{"formula": "Ag2In3Sn", "sg": "C2/m", "xc": "rSCAN", "V/N [Å3/atom]": 22.8}
{"formula": "NiLiO6I", "sg": "P312, No. 149", "xc": "PBEsol+U", "V/N [Å3/atom]": 10.8}
{"formula": "LuC2 (lutetium dicarbide)", "sg": "C2/c, No. 15", "xc": "HSE12s", "V/N [Å3/atom]": 13.1}
{"formula": "AlO (aluminum(II) oxide)", "sg": "Imm2, No. 44", "case": "-1% biaxial strain in the (010) plane", "xc": "PET-OMAD-S+D3(BJ) (machine-learned potential)", "V/N [Å3/atom]": 14.3}
{"formula": "Zr2N2Te", "sg": "P-3m1, No. 164", "xc": "DFT (r2SCAN)", "V/N [Å3/atom]": 16.8}
{"formula": "NaLiZnS2 (sodium lithium zinc sulfide)", "sg": "P3m1, No. 156", "xc": "SevenNet-0+D3(BJ) (machine-learned potential)", "V/N [Å3/atom]": 17.6}
{"formula": "Er-Ti-Ga compound ErTi2Ga4", "sg": "I4/mmm, No. 139", "case": "+1% biaxial strain in the (001) plane", "xc": "SevenNet-0 (machine-learned potential)", "V/N [Å3/atom]": 17.8, "expt.": "unstrained ErTi2Ga4 (I4/mmm): volume 17.57 Å³/atom (diffraction)"}
{"formula": "Sr2Ti2Sb2OF2", "sg": "I4/mmm", "case": "-1% biaxial strain in the (001) plane", "xc": "optB88-vdW", "V/N [Å3/atom]": 19.8}
{"formula": "L10 CuAu", "sg": "P4/mmm, No. 123", "xc": "MACE-MPA-0 (machine-learned potential)", "V/N [Å3/atom]": 15.1, "expt.": "volume 14.39 Å³/atom (diffraction)"}
{"formula": "Ag-Li compound Ag9Li", "sg": "P4/m, No. 83", "xc": "DFT-PBEsol", "V/N [Å3/atom]": 16.4}
{"formula": "CuInTe2 (copper indium ditelluride)", "sg": "Pmn21, No. 31", "xc": "PET-OMAD-S (machine-learned potential)", "V/N [Å3/atom]": 29.8, "expt.": "CuInTe2 (I-42d): volume 29.33 Å³/atom (diffraction)"}
{"formula": "NaAuC2 (sodium gold carbide)", "sg": "P4/mmm, No. 123", "xc": "PET-MAD-S 1.6 (machine-learned potential)", "V/N [Å3/atom]": 18.0}
{"formula": "CaSbO3", "sg": "C2/m", "xc": "DFT (LDA)", "V/N [Å3/atom]": 13.4}
{"formula": "Rh-Cu-Al compound RhCu2Al3", "sg": "P-3m1, No. 164", "xc": "optB86b-vdW", "V/N [Å3/atom]": 13.2}
{"formula": "Co-Cu-Ni-Al compound Co2Cu2NiAl5", "sg": "P-1, No. 2", "xc": "MACE-MPA-0 (machine-learned potential)", "V/N [Å3/atom]": 12.2}
{"formula": "Hf2PtS6", "sg": "R-3", "case": "at 2 GPa", "xc": "rev-vdW-DF2", "V/N [Å3/atom]": 20.0}
{"formula": "BaScSnF", "sg": "P4/nmm", "xc": "vdW-DF3-opt2", "V/N [Å3/atom]": 27.0}
{"formula": "Ag-Au compound AgAu", "sg": "Pmma, No. 51", "xc": "DFT-PBEsol", "V/N [Å3/atom]": 16.8}
{"formula": "Al3InAs3P", "sg": "Amm2, No. 38", "xc": "PET-OMAD-S (machine-learned potential)", "V/N [Å3/atom]": 23.5}
{"formula": "RbLi3S2 (rubidium lithium sulfide)", "sg": "C2/m, No. 12", "case": "+2.25% biaxial strain in the (100) plane", "xc": "DFT (LDA)", "V/N [Å3/atom]": 19.7}
{"formula": "Sn2HgZnS4 (tin mercury zinc sulfide)", "sg": "R3m, No. 160", "xc": "DFT (r2SCAN)", "V/N [Å3/atom]": 27.9}
{"formula": "WNi3", "sg": "P63/mmc", "case": "+3.6% biaxial strain in the (11-20) plane", "xc": "DFT (r2SCAN)", "V/N [Å3/atom]": 12.2}
{"formula": "NbVO5", "sg": "Cc", "xc": "DFT-PBEsol", "V/N [Å3/atom]": 11.2}
{"formula": "C12H12N2Te2", "sg": "P-1", "xc": "DFT (LDA)", "V/N [Å3/atom]": 10.5, "expt.": "volume 11.63 Å³/atom (93 K, diffraction)"}